Computed values

Crystal	Space group	Case	Method	Remark	Result	measured
zinc-blende Si$_{0.5}$Ge$_{0.5}$	-	-	DFT-r2SCAN	-	Hill-averaged shear modulus G$_H$ 63.85 GPa; VRH-averaged elastic modulus E 152.9 GPa; elastic constant C$_{11}$ 148.8 GPa; elastic constant C$_{12}$ 52.01 GPa; elastic constant C$_{44}$ 76.88 GPa	-
Ni5Ga3	Cmmm	+3% uniaxial strain along [100], other dimensions held	revPBE	-	D(E) averaged from about 0.2 eV below to about 0.2 eV above E$_F$ 0.479 states/eV per atom	-
Mg$_2$WGeO$_6$	R3, No. 146	-	DFT-PBE	doubtful	conduction-band effective mass 4.42 m_0	-
TiO$_2$(B)	-	+2.4% biaxial strain in the (001) plane	DFT-PBEsol	-	volume 12.2 Å^3/atom	unstrained TiO2 (P42/mnm): volume 10.39 Å³/atom (diffraction)
auricupride (AuCu$_3$)	-	on the lattice of PdCu3	DFT-PBE	-	D(E) averaged from about 0.2 eV below to about 0.2 eV above E$_F$ 0.283 states/eV per atom; Hill-averaged shear modulus G$_H$ 57.09 GPa; VRH-averaged elastic modulus E 154.9 GPa; elastic constant C$_{11}$ 224.4 GPa; elastic constant C$_{12}$ 158.1 GPa; elastic constant C$_{44}$ 82.17 GPa	unstrained AuCu3 (L1_2, Pm-3m): C11 187 GPa (single crystal, 298 K), C12 135 GPa (single crystal, 298 K); unstrained AuCu3 (fcc, Fm-3m): Young's modulus 114.74 GPa (polycrystal); unstrained AuCu3 (fcc, Pm-3m): C44 66.3 GPa (single crystal, ordered)
Hf2Zr2S3Se5	-	sheet	MACE-MPA-0 (machine-learned potential)	-	ΔE$_f$ -1.43 eV per atom	-
Bi2Te3-type In2Te3	R-3m	-	PBE+D3(BJ)	-	volume 30.0 Å^3/atom	In2Te3 (F-43m): volume 35.18 Å³/atom (diffraction)
half-Heusler LiCdP	F-43m, No. 216	-	DFT-PBEsol	-	density 4.522 g/cm^3; average distance from each atom to its closest neighbor 2.617 Å; lattice constant a 6.044 Å; mean distance d$_{avg}$ of the 4 nearest atoms from the Cd site 2.617 Å	a = 6.089 Å (powder X-ray diffraction)
EuRh$_2$Si	P6$_3$/mmc, No. 194	-	PBE+U	-	highest spin magnetic moment among all atomic sites 6.710 μB	-
ordered Cd$_{0.5}$Hg$_{0.5}$Se$_{0.5}$Te$_{0.5}$	P3m1, No. 156	-	PET-OMAD-S (machine-learned potential)	-	Hill-averaged shear modulus G$_H$ 12.58 GPa; VRH-averaged elastic modulus E 34.54 GPa; elastic constant C$_{11}$ 63.47 GPa; elastic constant C$_{12}$ 40.67 GPa; elastic constant C$_{13}$ 31.11 GPa; elastic constant C$_{33}$ 74.32 GPa	-
FePdCo$_2$	P4/mmm, No. 123	-	PET-OMat-S (machine-learned potential)	without LO-TO splitting	top zone-centre optical mode 246 cm^-1	-
tetragonal GdC$_2$	-	-	DFT-r2SCAN	not the ground state	volume 14.5 Å^3/atom	-
ordered Ge$_{0.625}$Si$_{0.375}$	P3m1, No. 156	+1.2% biaxial strain in the (0001) plane	PET-OMat-S (machine-learned potential)	-	E(ε) − E(0) 3.341 meV per atom; mean biaxial stress (tension positive) 1.938 GPa	-
Fe	Fm-3m, No. 225	spins alternating (001) planes	DFT-PBEsol	doubtful	magnetic moment 0.00 μ_B/atom	Fe (bcc, Im-3m): saturation moment per atom 2.219 μB
PbFCl-type ZrOS	-	-	DFT (LDA)	without LO-TO splitting	top zone-centre optical mode 585 cm^-1	-
ordered W$_{0.5}$Mo$_{0.5}$Te$_2$	-	ultrathin sheet	DFT-HSE06	-	electron affinity (EA) 3.45 eV	-